TaSi (P-6m2) by MACE-MPA-0 (machine-learned potential) (remark: doubtful: it relaxed to a cell whose proportions differ from the given one's by over 8%) => formation energy -0.25 eV/atom
Nb4Au (I4/m) by r2SCAN => density 10.54 g/cm³, mean distance to the nearest neighbour 2.840 Å, lattice constant a 7.186 Å, lattice constant c 3.469 Å, mean distance from Nb to its 14 nearest neighbours 3.045 Å
Ac2PH2Br (P-3m1) by r2SCAN => volume 22.5 Å³/atom
LiBiOSe (P4/nmm) by SCAN (remark: doubtful: it includes the strain energy of another functional's geometry) => formation energy -1.11 eV/atom
Mg4TaNbN6 (C2) by r2SCAN+rVV10 => calculated smallest direct gap 2.485 eV
NbFeP (F-43m), same cell size and shape as NbFeAs by LDA => magnetic moment 0.00 μB/atom
CaLaPdZn2 (Imm2), +1.2% biaxial strain in the (100) plane by PBEsol (remark: without LO-TO splitting) => highest zone-center phonon 220 cm-1
Ge7Sb (R3m) by HSEsol (remark: doubtful: the cell and its end members may not have kept one structure) => energy of mixing from Sb and Ge in the R-3m structure 53.68 meV/atom
WMoRhPt (Pmmm) by PET-OMAD-S (machine-learned potential) => shear modulus (Hill average) 157.6 GPa, Young's modulus (Hill average) 398.6 GPa, Poisson's ratio (Hill average) 0.265, longitudinal speed of sound in a polycrystal 5.482 km/s, transverse speed of sound in a polycrystal 3.100 km/s, elastic Debye temperature 419.7 K
TiRhNiCu (Pmmm) by RPA@r2SCAN => formation energy -0.46 eV/atom
HfZr3CN3 (Pm-3m) by r2SCAN (remark: without LO-TO splitting) => highest zone-center phonon 550 cm-1
MgO (Fm-3m), +3% shear strain between [001] and [110] by PBEsol (remark: without LO-TO splitting) => highest zone-center phonon 389 cm-1 [experiment: unstrained MgO (rocksalt, Fm-3m): highest zone-centre phonon 396.5 cm⁻¹ (single crystal, 295 K, infrared reflectance)]
W3VCN (Imm2) by r2SCAN => density of states within about 0.2 eV of the Fermi level 0.375 states/eV per atom
YSF (Pnma), -3% biaxial (001) strain at constant perpendicular cell length by LDA => calculated smallest direct gap 3.224 eV
MoWO3 (R3c) by PBEsol => shear modulus (Hill average) 179.1 GPa, Young's modulus (Hill average) 449.5 GPa, highest zone-centre vibration of the computed cell 729.0 cm⁻¹, energy of mixing from Mo2O3 and W2O3 in the R-3c structure -11.11 meV/atom, Poisson's ratio (Hill average) 0.255, longitudinal speed of sound in a polycrystal 7.210 km/s
Au2AgIn2Sn (P-4m2), -2.25% biaxial (001) strain at constant perpendicular cell length by r2SCAN => mean distance to the nearest neighbour 2.781 Å, shortest distance from Sn to its first shell of neighbours 2.778 Å, longest distance from Sn to its first shell of neighbours 2.778 Å
Cs4TlI4Cl (I4) by r2SCAN => volume 53.6 Å³/atom
HfZrMo3Cr (R3m) by r2SCAN => calculated band gap 0.00 eV
Cd2Mg2STe3 (Pmm2) by PBEsol (remark: without LO-TO splitting) => highest zone-center phonon 307 cm-1
Ba2SrCdS4 (Cmmm) by PET-OMat-S (machine-learned potential) => volume 29.9 Å³/atom
SrAgZnGa2 (I-4m2) by PBEsol => formation energy -0.35 eV/atom
AuSi (Immm), on the lattice of CuSi by MS-PBEl => calculated band gap 0.00 eV
CdZnSn2As4 (I-4), at 3 GPa by r2SCAN => lowest optical phonon at the zone centre (negative if imaginary) 48.32 cm⁻¹
Na2SrPbI6 (R3) by WC (remark: doubtful) => electron effective mass 1.19 m_e